Simulation summary

At the PBEsol level, magnesium germanium nitride in R3m ((0001) plane strained biaxially by +2.4%) (remark: doubtful: the gap is so narrow that the bands may be crossed or inverted) shows a calculated minimum direct band gap of 0.020 eV. In experiments on MgGeN2 (Pna21), the band gap is 4.28 eV (film, optical transmittance). At the r²SCAN level, delafossite copper scandium oxide in R-3m shows a calculated minimum direct band gap of 2.512 eV. As measured, it has an optical gap of 3.88 eV (3-layer polytype, powder, UV-vis absorption spectra). At the GLLB-SC level, tetragonal potassium acid fluoride shows a calculated minimum direct band gap of 13.38 eV. At the HSE03 level, boron nitride in P-6m2 shows a calculated minimum direct band gap of 5.573 eV. Experiment gives BN (hexagonal (layered), P63/mmc) a smallest direct gap of 6.42 eV (film, 300 K, photocurrent excitation spectroscopy). At the HSE06@PBE level, ordered In0.5Al0.5P in P3m1 shows a calculated minimum direct band gap of 2.416 eV. In the lab, In0.5Al0.5P (alloy, F-43m) shows a smallest direct gap of 2.69 eV (film, 5 K). At the GW (G0W0 from LDA) level, antifluorite Rb2Se in Fm-3m shows a calculated minimum direct band gap of 3.412 eV. At the PBE level, zincblende indium monophosphide (+2% strain along the [111] axis, no transverse cell relaxation) shows a calculated minimum direct band gap of 0.514 eV. Measurements on unstrained InP (sphalerite, F-43m) find a band gap of 1.35 eV (at Γ). According to HSE06@PBE, ordered In0.25Ga0.5Al0.25As in I-42m has a calculated minimum direct band gap of 1.232 eV.